Computed values

AlNi6Sc12 (Im-3, #204)
functional: DFT (r2SCAN)
calculated band gap Eg: 0.00 eV

InZr2Te4 (P2/m)
functional: DFT (PBEsol)
calculated band gap Eg: 0.00 eV

LuBiTe3 (R3m), start: HSE06
functional: GW (G0W0 from HSE06)
calculated band gap Eg: 1.27 eV

CuGaSnSe4 (I-4)
functional: hybrid DFT (HSE06)
calculated band gap Eg: 1.56 eV
expt.: CuGaSnSe4 (tetragonal): band gap 1.42 eV

AgGaSnS4 (I-4)
functional: r2SCANh
calculated band gap Eg: 2.58 eV

SmSF (P4/nmm, #129)
functional: hybrid DFT (HSE06)
remark: 4f levels left out
calculated band gap Eg: 2.13 eV
expt.: band gap 2.53 eV (optical absorption edge)

Y3ScO6 (Ia-3)
functional: hybrid DFT (HSE06)
calculated band gap Eg: 5.40 eV

Na2AuBi (Cmcm)
functional: hybrid DFT (HSE06)
calculated band gap Eg: 0.66 eV